Simulation summary

With PBE, we obtain for Pt3Sb (I4/mmm) a density of states within about 0.4 eV of the Fermi energy of 0.329 states/eV per atom. Calculations on L10 PtFe with MS2 yield a density of states within about 0.4 eV of the Fermi energy of 0.610 states/eV per atom, a spin polarization P close to the Fermi level of -37.07 % and a maximum atom-resolved spin moment of 3.042 Bohr magnetons. In the lab, it shows an ordered moment of 2.8 μB (for Fe, by neutron diffraction, on a bulk sample). Calculations on YIrAl (#74) with PBE yield a density of states within about 0.4 eV of the Fermi energy of 0.636 states/eV per atom. With LDA, we obtain for Hf2SeTe3 (P3m1) a density of states within about 0.4 eV of the Fermi energy of 0.267 states/eV per atom. Calculations on ordered Mo0.5W0.5N (#156) ((4+4) SL) with PBEsol yield a density of states within about 0.4 eV of the Fermi energy of 0.386 states/eV per atom. With PBEsol, we obtain for TiNiCo2Si2 (P21/c) (2 + 2 superlattice) a density of states within about 0.4 eV of the Fermi energy of 0.749 states/eV per atom. Calculations on Ti2MoWC2 (#156) ((1+1) SL) with r2SCAN yield a density of states within about 0.4 eV of the Fermi energy of 0.433 states/eV per atom. With SCAN, we obtain for Li2F (P-3m1) a density of states within about 0.4 eV of the Fermi energy of 0.122 states/eV per atom.